AlF3 (Cmcm) was studied in r2SCAN, where its bulk modulus equals 50 GPa. When AlF3 (R-3c) is measured, the bulk modulus is 53.06 GPa (powder, 295 K, diamond-anvil X-ray diffraction).